According to DFT-PBE, NdSH in P4/nmm has an elastic constant C44 of 49.45 GPa, a highest spin magnetic moment among all atomic sites of 2.945 μB, a polycrystalline Poisson's ratio ν (Hill average) of 0.246, a vL (polycrystal) of 4.737 km/s, a transverse acoustic velocity vT in polycrystalline form of 2.750 km/s and a Debye characteristic temperature from elastic data of 356.5 K.
According to MACE-MPA-0 (machine-learned potential), TaN in P-62m (-0.8% uniaxial strain along [0001]) has a strain-induced change in total energy of 0.817 meV atom⁻¹ and a uniaxial stress (+ tensile, − compressive) of -2.905 GPa.
At the PET-OMAD-S (machine-learned potential) level, ZrS2 (zirconium disulphide) in Fm-3m shows a lowest q = 0 optical phonon frequency ν_opt (minus sign if imaginary) of 153.6 cm-1.
At the CHGNet 0.3.0 (machine-learned potential) level, HfTiGe2Si2 in F222 (biaxially strained by +1.6% in the (010) plane) shows a strain-induced change in total energy of 3.382 meV atom⁻¹ and a mean in-plane stress σ∥ (positive = tensile) of 2.069 GPa.
According to PET-MAD-S 1.6 (machine-learned potential), Na4AsF in R-3m has an elastic constant C11 of 36.31 GPa, an elastic constant C12 of 19.11 GPa, an elastic constant C13 of 7.64 GPa, an elastic constant C33 of 78.46 GPa and an elastic constant C44 of 11.83 GPa.
According to DFT-PBEsol, a 2D sheet of GaTe (gallium monotelluride) (isotropic in-plane strain of +1.2%) has an IP of 5.3 eV.
According to PET-OMAD-S (machine-learned potential), SiZrCN in P4/mmm has an elastic constant C44 of 80.38 GPa, a polycrystalline Poisson's ratio ν (Hill average) of 0.209, a vL (polycrystal) of 8.274 km/s, a transverse acoustic velocity vT in polycrystalline form of 5.016 km/s and a Debye characteristic temperature from elastic data of 742.0 K.
At the DFT-PBE level, VPBr in P-6m2 (remark: doubtful) shows a DOS within ~0.2 eV of EF of 0.602 states/eV per atom.
According to DFT-PBEsol, defect chalcopyrite mercury selenogallate (biaxially strained by -1% in the (001) plane) has a CBM effective mass of 0.10 mₑ.
According to DFT-HSE06, YSc4N5 in I4/m has a computed bandgap energy of 0.9 eV.
At the SevenNet-0 (machine-learned potential) level, Co4NiSi10 in R-3m (+2% biaxial strain in the (0001) plane) shows an atomic volume of 13 Å³ per atom.
At the DFT-PBEsol level, a 2D sheet of BiSbSe3 (isotropic in-plane strain of +4.8%) shows a strain-induced change in total energy of 33.32 meV atom⁻¹ and an average in-plane stress (tensile positive) of 3.591 N/m.
At the DFT-PBEsol level, KLi2F3 in Immm (4.5 GPa) shows a computed bandgap energy of 7.1 eV.
At the DFT (LDA) level, VNbC2 in P-6m2 (15 GPa) shows a magnetic moment of 0.0 μ_B/atom.
According to PBE+D3(BJ), LiOH (anhydrous lithium hydroxide) in P4/nmm (remark: without LO-TO splitting) has a highest Γ-point phonon frequency of 3781 cm-1. Experimentally, it has a highest zone-centre phonon of 3678 cm⁻¹ (powder, infrared absorption).
At the MS2 level, Pb2HfTiO6 in P4mm shows a computed min. direct gap of 2.827 eV.
At the DFT-PBEsol level, PtCuGa in F-43m (on the lattice of PtCuNi) shows a mean NN distance of 2.402 Å and an average distance from the Ga site to its 4 nearest neighbors of 2.402 Å.
At the DFT (LDA) level, SnSiO4 in I-4m2 (remark: doubtful: it includes the strain energy of another functional's geometry) shows a formation energy from the elements of -2.3 eV/atom.
At the DFT-PBEsol level, GaB3N2P2 in P3m1 (remark: doubtful: the gap is so narrow that the bands may be crossed or inverted) shows a computed bandgap energy of 0.1 eV.
According to DFT-PBE, cubic strontium difluoride (4 GPa) (remark: without LO-TO splitting) has a highest Γ-point phonon frequency of 295 cm-1. When SrF2 (fluorite, Fm-3m) at ambient pressure is measured, the highest zone-centre phonon is 383 cm⁻¹ (300 K).
According to DFT-r2SCAN, TaVMoO8 in Cm (-4.5% biaxial strain in the (100) plane, other dimensions held) has a CBM effective mass of 1.16 mₑ.
According to DFT-PBEsol, Al3Ga2P5 in R3m has an atomic volume of 20 Å³ per atom.
According to DFT-PBEsol, S (elemental sulfur) in P3_121 has a computed min. direct gap of 2.280 eV.
According to PET-OMat-S+D3(BJ) (machine-learned potential), MgZnSe2 in P3m1 has a compression modulus of 55 GPa.
According to DFT-PBE, rock salt hafnium(III) nitride (6 GPa) (remark: without LO-TO splitting) has a highest Γ-point phonon frequency of 510 cm-1.
According to DFT-PBEsol, Ti2V2Si3Ge in Pmm2 (+1.5% uniaxial deformation along [001]) has a lattice parameter a of 3.433 Å, a lattice parameter b of 4.262 Å, a cell length c of 7.522 Å, a mass density of 5.348 g/cm³, a mean NN distance of 2.509 Å and a shortest Ti nearest-neighbour distance of 2.550 Å.
According to B3PW91, SnGe3 in P-6m2 (biaxially strained by -1% in the (0001) plane) (remark: doubtful) has a computed min. direct gap of 0.338 eV.
At the rev-vdW-DF2 level, Mo4Se5S3 in Cm (+1% uniaxial deformation along [010]) shows a computed bandgap energy of 0.8 eV.
At the DFT (LDA) level, Fe3Co3Mg2C2 in P4mm (+1% [110] uniaxial strain, lateral dimensions fixed) shows a DOS within ~0.2 eV of EF of 0.816 states/eV per atom, a spin polarization near the Fermi level of -62.80 % and a highest spin magnetic moment among all atomic sites of 1.382 μB.
According to PBE0+D3(BJ)-ATM, SnSi4C5 in R3m (3 GPa) has a computed min. direct gap of 4.301 eV.
According to MACE-MPA-0 (machine-learned potential), NiAuSn8 in C222 (-2.25% uniaxial strain along [010], other dimensions held) has a strain-induced change in total energy of 3.398 meV atom⁻¹ and a uniaxial stress (+ tensile, − compressive) of -2.015 GPa.
According to DFT-r2SCAN, VMn2Tl in Fm-3m (remark: doubtful) has a DOS within ~0.2 eV of EF of 0.586 states/eV per atom, a mean Fermi speed of 3.859 10⁵ m/s, a spin polarization near the Fermi level of -31.04 %, a VRH shear modulus G of 26.94 GPa, an E_Hill of 73.31 GPa and an elastic constant C11 of 94.11 GPa.